* TiRh2Pd [P4/mmm, No. 123]: r2SCAN-L density of states within about 0.2 eV of the Fermi level 0.886 states/eV per atom, mean Fermi velocity 3.722 10⁵ m/s
* stibnite (Sb2S3), (001) in-plane biaxial strain of +3%: rVV10 volume 26 Å³ per atom [experiment: unstrained Sb2S3 (Pnma): volume 24.41 Å³/atom (diffraction)]
* BaSrBiAsO6 [R3, No. 146]: SCAN (remark: doubtful: it includes the strain energy of another functional's geometry) energy of formation -2.2 eV per atom
* ordered AlAs0.8Sb0.2 [I-4, No. 82]: GGA-PBEsol volume 24 Å³ per atom